First-principles data

AgS<sub>2</sub>Sb in Pnma by HSE06 -> computed bandgap energy 1.96 eV [measured: AgS2Sb (phase not stated): band gap 1.72 eV]
Y3Co2Sn3 in C2/m, -2.25% biaxial strain in the (001) plane, other dimensions held by r2SCAN -> average DOS within approximately ±0.2 eV of the Fermi level 0.599 states/eV per atom, elastic strain energy 15.70 meV per atom, average in-plane stress (tensile positive) -5.191 GPa
3R-AgAlO<sub>2</sub> by DSH -> computed bandgap energy 3.34 eV [measured: band gap 3.2 eV (3-layer polytype, powder, diffuse reflectance)]
GeSb<sub>4</sub>Se<sub>7</sub> in P-3m1, +1.5% [1-100] uniaxial strain, lateral dimensions fixed by SCAN+rVV10 -> elastic strain energy 1.644 meV per atom, uniaxial stress (tension positive) 1.436 GPa
La3PdNi2 in P4/mmm by r2SCAN -> average DOS within approximately ±0.2 eV of the Fermi level 0.808 states/eV per atom, G<sub>Hill</sub> 15.13 GPa, modulus of elasticity (Hill average) 42.34 GPa, stiffness matrix element C11 111.2 GPa, stiffness matrix element C12 47.74 GPa, stiffness matrix element C13 49.29 GPa
SrIrRhO6 in P-31m by TASK -> net magnetization 0.23 μB per atom
Al<sub>2</sub>CoNi in Pmma, (010) biaxial strain, ε = -1% by r2SCAN -> longest Co bond length in the first coordination shell 2.454 Å, lattice strain perpendicular to the (010) planes 1.189 %
FeAl2B2 in P4/mbm by PBEsol -> computed bandgap energy 0.00 eV